Formula	Space group	Case	Functional	Remark	Result	observed
Co$_{2}$FeB	Pnma	(110) surface	RPBE	-	adsorption energy of atomic oxygen at the GGA-RPBE level -0.807 eV	-
GaPd$_{2}$Sm	Pnma	-	DFT (r2SCAN)	-	V/N 18.8 Å3/atom	-
V$_{3}$KO$_{7}$	C2/m	element: V	PBEsol+U+V (U and V by linear response)	-	fundamental gap from Hubbard-corrected PBEsol (PBEsol+U+V) 2.90 eV	-
InAuTe$_{2}$	I$\bar{4}$2m	-	DFT (r2SCAN)	-	ΔH$_{f}$ -0.33 eV atom⁻¹	-
AgCu$_{8}$	I4/mmm	(109) surface	DFT (r2SCAN)	-	surface energy 1.42 J/m²	-
chalcopyrite zinc germanium phosphide	I$\bar{4}$2d	-	r2SCAN+rVV10	-	density 4.21 g/cm3; decomposition energy (negative if stable) -46 meV per atom; E$_{coh}$ 3.49 eV atom⁻¹	density = 4.17 g/cm³ (chalcopyrite)
δ-gallium oxide	-	-	hybrid DFT (HSE06)	-	ΔH$_{f}$ -1.92 eV atom⁻¹	Ga2O3 (C2/m): formation enthalpy = -259.9 kcal/mol (298 K)
AgPdO2	P2/m	neutral O vacancy, O-rich	DFT (r2SCAN)	-	E$_{form}$ 1.94 eV	-
scheelite YLF	-	(112) surface	DFT (r2SCAN)	about 0.5 eV more on a face of like energy	electron affinity χ from a semilocal functional 0.61 eV; IE (semilocal DFT) 9.49 eV	-
CaSeHI	P6$_{3}$mc	-	r2SCAN+rVV10	-	density 3.52 g/cm3; decomposition energy (negative if stable) 40 meV per atom; E$_{coh}$ 3.41 eV atom⁻¹	-
Cu$_{3}$RhSc$_{4}$	Pmmm	-	DFT (r2SCAN)	-	ΔH$_{f}$ -0.46 eV atom⁻¹	-
Nb$_{8}$ZrY$_{7}$O$_{32}$	P1	-	r2SCANh	-	density 5.65 g/cm3; decomposition energy (negative if stable) 18 meV per atom	-
β-TaON	P21/c	-	hybrid DFT (HSE06)	-	calculated direct gap E$_{g}$^dir 3.36 eV; calculated band gap including spin-orbit coupling 3.12 eV	smallest direct gap = 2.67 eV (powder, optical), band gap = 2.5 eV
Al$_{3}$PtZr$_{2}$	R$\bar{3}$m	(21$\bar{3}$1) surface	DFT (r2SCAN)	-	surface energy 2.00 J/m²	-
TlPrTe2	R-3m	-	hybrid DFT (HSE06)	without spin-orbit coupling	HSE06 hole complexity factor 0.9; HSE06 hole effective mass along the lightest direction 0.18 mₑ; HSE06 hole effective mass along the heaviest direction 0.23 mₑ; smallest HSE06 direct gap between the top two valence bands near the band edge 1.00 eV; assured hole Fermi surface complexity factor (HSE06) 0.9; assured hole density-of-states effective mass (HSE06) 0.20 mₑ	-
Mg$_{36}$N	P$\bar{3}$m1	spin-unpolarized	DFT (r2SCAN)	-	V/N 21.9 Å3/atom	-
Sn$_{2}$Ni$_{2}$Gd	P4/nmm	(102) surface	DFT (r2SCAN)	-	surface energy 1.18 J/m²	-
Fe5CoGa6	P2/m	-	DFT (r2SCAN)	-	modulus of rigidity 71 GPa; E-modulus 183 GPa	-
Zn$_{16}$Mg$_{15}$PbS$_{32}$	I$\bar{4}$m2	-	DD-r2SCANH with spin-orbit coupling	-	calculated band gap 3.24 eV	-
AlNa$_{3}$P$_{2}$	Ibam	-	r2SCAN+rVV10	-	ΔH$_{f}$ -0.64 eV atom⁻¹	-
Cu$_{4}$Y$_{3}$Ge$_{4}$	Immm	-	r2SCAN+rVV10	-	net magnetization 0.00 μB/atom	-
Zn2GeAs4	Pnma	(001) surface	RPBE	-	adsorption energy of atomic oxygen at the GGA-RPBE level 0.92 eV; RPBE-calculated adsorption energy E$_{ads}$ for CO -0.02 eV; DFT-RPBE adsorption energy of atomic oxygen minus that of CO 0.94 eV	-
La$_{12}$Y$_{11}$InO$_{48}$	Cm	-	DFT (r2SCAN)	-	modulus of rigidity 56 GPa; E-modulus 149 GPa	-
CdAg$_{2}$SiTeSe$_{3}$	Cm	-	hybrid DFT (HSE06)	-	calculated band gap 1.21 eV	-
KV4O9	Pc	-	r2SCAN+U	the magnetic order is undecided	largest site-resolved magnetic moment 0.68 Bohr magnetons; spontaneous magnetization 0.06 T; E(lowest non-FM order) − E(FM) -5 meV per magnetic atom	-
La3TiO	Pm-3m	(111) surface	DFT-PBEsol	-	surface energy 1.07 J/m²	-
hexagonal elpasolite AlNaCs$_{2}$F$_{6}$	-	-	an optimally tuned hybrid (PBE-based, with a spin-orbit correction)	-	calculated E$_{g}$^dir − E$_{g}$ (optimally tuned hybrid) 0.00 eV	-
Al$_{18}$Ni$_{9}$Mn$_{8}$Mo	C2/m	-	DFT (r2SCAN)	-	largest site-resolved magnetic moment 3.12 Bohr magnetons; spontaneous magnetization 0.61 T; magnitude of the spin polarisation P at the Fermi energy 1 %; E(lowest non-FM order) − E(FM) 9 meV per magnetic atom	-
ZnMg$_{7}$Ag$_{16}$Ge$_{8}$O$_{32}$	I$\bar{4}$	-	DFT (r2SCAN)	-	net magnetization 0.00 μB/atom	-
hexagonal palladium silicide	-	-	revTPSS	-	density 9.63 g/cm3; Fermi-level density of states 0.20 per eV per atom	density = 9.46 g/cm³ (hexagonal, large cell)
NiYGe$_{2}$	Cmcm	(010) surface, slab: large	RPBE	-	adsorption energy of atomic sulfur at the GGA-RPBE level -1.78 eV	-
La2PdO4	Cmce	-	DFT (r2SCAN)	-	density 7.05 g/cm3; decomposition energy (negative if stable) 22 meV per atom; E$_{coh}$ 6.16 eV atom⁻¹	La2PdO4 (I4/mmm): density = 7.177 g/cm³ (powder, X-ray)